First-principles data

Crystal; Space group; System; Functional; Remark; Result; measured
cubic hafnium pyrovanadate; Pa-3; Bi_V defect, 1 in 8; HSE06; -; "calculated largest E_g near the Fermi energy 3.535 eV; calculated electronic gap between occupied and empty levels 3.535 eV"; -
triclinic SnPb3SSe3; P1; neutral S_Pb defect (site 2 of 3), 32-atom cell; HSE06; doubtful: the cells may differ in a second way, such as a distortion that only some of them made, so their differences needn't come from the stated change; "calculated largest E_g near the Fermi energy 0.714 eV; calculated electronic gap between occupied and empty levels 0.714 eV"; -
orthorhombic CsB2TaO6; Pmn21; Ga_B defect, 25% Ga; r2SCAN; -; "calculated largest E_g near the Fermi energy 3.715 eV; calculated electronic gap between occupied and empty levels 3.715 eV"; -
orthorhombic ZnSr2S3; Pnma; Bi_Zn defect, 1 in 8; LMBJ; -; "calculated largest E_g near the Fermi energy 1.926 eV; calculated electronic gap between occupied and empty levels 0.000 eV"; -
rhombohedral Sn2Ge3SiN8; R3m; -; HSE06; -; "calculated largest E_g near the Fermi energy 2.843 eV; calculated electronic gap between occupied and empty levels 2.843 eV"; -
hexagonal lithium peroxide; -; Zr_Li defect (site 2 of 2), 1 in 16; CAM-B3LYP; doubtful; calculated largest E_g near the Fermi energy 4.770 eV; undoped LiO (P63/mmc): optical gap = 3.0 eV (powder, 295 K, UV/Vis diffuse reflectance)
tetragonal barium zirconate; I4/mcm; -; HISS; -; "calculated largest E_g near the Fermi energy 5.555 eV; calculated electronic gap between occupied and empty levels 5.555 eV"; BaZrO3 (cubic perovskite, Pm-3m): band gap = 5.33 eV
tetragonal Al3In2Sb5; I-4m2; -; HSE06; -; "calculated largest E_g near the Fermi energy 1.371 eV; calculated electronic gap between occupied and empty levels 1.371 eV"; -
titanite-type CaGe2O5; C2/c; Mg substituting for Ge (6-fold site), 1 in 8; HSE06; doubtful: the cells may differ in a second way, such as a distortion that only some of them made, so their differences needn't come from the stated change; calculated largest E_g near the Fermi energy 2.620 eV; -
rhombohedral Ca2KO6I; R3; -; DD-r2SCANH; -; "calculated largest E_g near the Fermi energy 6.415 eV; calculated electronic gap between occupied and empty levels 6.415 eV"; -
Cd2ZnTe3; Pm; -; HSE06; -; "calculated largest E_g near the Fermi energy 1.631 eV; calculated electronic gap between occupied and empty levels 1.631 eV"; -
orthorhombic CdMgTe2; Pmc21; Bi_Mg defect, 1 in 8; DD-RSH-CAM; doubtful: the result may have an error that comes from the set-up or the analysis; calculated largest E_g near the Fermi energy 1.343 eV; -
delafossite copper aluminum oxide; R-3m; -; HSE06; -; "calculated largest E_g near the Fermi energy 3.513 eV; calculated electronic gap between occupied and empty levels 3.513 eV"; -
Ag2HgGeTe4; I-4; -; HISS; -; "calculated largest E_g near the Fermi energy 0.951 eV; calculated electronic gap between occupied and empty levels 0.951 eV"; -
monoclinic sodium hexatitanate; C2/m; -; B3LYP; -; "calculated largest E_g near the Fermi energy 4.857 eV; calculated electronic gap between occupied and empty levels 4.857 eV"; band gap = 3.5 eV (powder)
Cs2CuAuCl2Br4; I4/mmm; -; HSE06; -; "calculated largest E_g near the Fermi energy 2.112 eV; calculated electronic gap between occupied and empty levels 0.997 eV"; -